FrLuS2 [P63/mmc]; HSEsol; computed smallest direct gap: 3.107 eV
Al$_2$Cu$_2$NiIrAg$_2$ [P$\bar{4}$m2, no. 115]; vdW-DF3-opt1; computed band gap: 0.00 eV
Al$_3$Ga$_2$PSb$_4$ [R3m, no. 160], +3% shear strain between [0001] and [11-20]; MACE-MPA-0 (machine-learned potential); lowest optical phonon at the zone centre (negative if imaginary): 34.60 cm⁻¹
NbRbSe$_3$ [Cmc2$_1$, no. 36], -1% biaxial strain in the (001) plane; SevenNet-l3i5 (machine-learned potential) (remark: without LO-TO splitting); highest zone-center phonon: 298 cm⁻¹
Ga3BP4 [Cm]; GAM; computed band gap: 0.95 eV
iron monoaluminide [Imma, no. 74]; MS-PBEl (remark: doubtful: it relaxed to a cell whose proportions differ from the given one's by over 8%); magnetic moment: 0.97 μB per atom
vanadyl molybdate [P4/n, no. 85]; HSE06+D3(BJ); volume: 13.0 Å³ per atom; vs measured: volume = 13.30 Å³/atom (diffraction)
Cu$_8$PtNi [P4/m, no. 83], +0.8% biaxial strain in the (001) plane; PET-MAD-S 1.6 (machine-learned potential); energy relative to the unstrained cell: 0.730 meV/atom; mean in-plane stress, positive in tension: 1.198 GPa
Al$_2$MgB$_6$ [P6/mmm, no. 191]; GGA-PBEsol; phonon-limited resistivity at 300 K: 2.7 μΩ cm
ZnSrBaTeO$_6$ [F$\bar{4}$3m, no. 216]; r²SCAN; volume: 13.1 Å³ per atom
Cu$_2$La$_2$Mg$_2$Si$_3$Ge [C2, no. 5], on the lattice of Mg2La2Ag2Si3Ge; PET-MAD-S 1.6 (machine-learned potential); lowest optical phonon at the zone centre (negative if imaginary): 53.10 cm⁻¹
GaZn$_2$Nb [P4/mmm, no. 123], -2.25% uniaxial strain along [100], other dimensions held; GGA-PBEsol (remark: without LO-TO splitting); highest zone-center phonon: 269 cm⁻¹
BaMgIn2Ge [Imm2]; HSE; density of states within about 0.2 eV of the Fermi level: 0.245 states/eV per atom
Th$_2$P$_2$Se [P$\bar{3}$m1, no. 164]; LDA+SOC; bulk modulus: 94 GPa
Au$_3$V$_2$Nb [P4/mmm, no. 123]; GGA-PBEsol; lowest optical phonon at the zone centre (negative if imaginary): 67.43 cm⁻¹; resistivity from phonons at 300 K (in the basal plane): 19.11 μΩ cm; resistivity from phonons at 300 K (along c): 36.84 μΩ cm; electron-phonon coupling constant λ: 0.678; electrons' mean free path at 300 K: 3.916 nm
AuCa$_2$O$_2$Br [R$\bar{3}$m, no. 166], -3% biaxial strain in the (0001) plane; DD-RSH-CAM; computed smallest direct gap: 4.917 eV
Ti4WNi3 [P4/mmm]; SevenNet-l3i5 (machine-learned potential) (remark: doubtful: it relaxed to a cell whose proportions differ from the given one's by over 8%; without LO-TO splitting); highest zone-center phonon: 255 cm⁻¹
FrAgF5 [C2/m], +1% biaxial strain in the (010) plane; PET-MAD-S 1.6 (machine-learned potential); volume: 18.7 Å³ per atom
Zn$_2$NiSc$_3$ [P4/mmm, no. 123]; r²SCAN; density of states within about 0.2 eV of the Fermi level: 0.684 states/eV per atom; Drude plasma energy (mean over directions): 4.816 eV; Drude plasma energy (in the basal plane): 4.968 eV; Drude plasma energy (along c): 4.498 eV; resistivity times mean free path, ρλ (mean over directions): 10.33 10⁻¹⁶ Ω m²; resistivity times mean free path, ρλ (in the basal plane): 9.950 10⁻¹⁶ Ω m²
Ni$_2$RhCa$_2$ [Immm, no. 71]; r²SCAN; volume: 18.3 Å³ per atom
Si2SeS3 [P21]; r2SCAN+D3(BJ); volume: 23.9 Å³ per atom
Co4Ti3Ni [Im-3m]; r²SCAN (remark: without LO-TO splitting); highest zone-center phonon: 327 cm⁻¹
Ni$_2$NbSi$_2$ [I4/mmm, no. 139]; GGA-PBEsol; density of states within about 0.2 eV of the Fermi level: 0.600 states/eV per atom; shear modulus (Hill average): 87.18 GPa; Young's modulus (Hill average): 229.6 GPa; elastic constant C11: 284.4 GPa; elastic constant C12: 165.1 GPa; elastic constant C13: 163.8 GPa
CaSrBa$_2$ [Cmmm, no. 65]; GGA-PBEsol; longitudinal speed of sound in a polycrystal: 2.533 km/s; transverse speed of sound in a polycrystal: 1.483 km/s; elastic Debye temperature: 131.7 K
CuGePSe [R3m]; HSE12s; density of states within about 0.2 eV of the Fermi level: 0.026 states/eV per atom
Ag$_4$PtPdY$_6$ [I4/mmm, no. 139]; MACE-MPA-0 (machine-learned potential); formation energy: -0.59 eV per atom
Zr$_3$HfO [Pm$\bar{3}$m, no. 221]; MACE-MPA-0 (machine-learned potential); volume: 18.8 Å³ per atom
nickel monoxide [R$\bar{3}$m, no. 166], -2% uniaxial strain along [1-100]; GGA-PBEsol; lattice constant a: 2.884 Å; lattice constant c: 7.152 Å; density: 7.131 g/cm³; mean distance to the nearest neighbour: 2.048 Å; shortest distance from Ni to its first shell of neighbours: 2.048 Å; longest distance from Ni to its first shell of neighbours: 2.061 Å; vs measured: unstrained NiO (NaCl type, rhombohedrally distorted, R-3m): a = 4.18 Å; unstrained NiO (trigonal, R-3m): density = 6.79 g/cm³ (296 K, X-ray density)
Ga$_2$S$_2$Te [I4$_1$md, no. 109], -1.5% uniaxial strain along [100]; HSE; computed band gap: 3.02 eV
Al$_4$PAsSb$_2$ [Amm2, no. 38]; r²SCAN; formation energy: -0.42 eV per atom
VSr$_3$PO$_8$ [R3m, no. 160], at 5 GPa; PET-OMAD-S (machine-learned potential); volume: 12.6 Å³ per atom
AgSbSn [I4mm, no. 107]; LDA; density of states within about 0.2 eV of the Fermi level: 0.419 states/eV per atom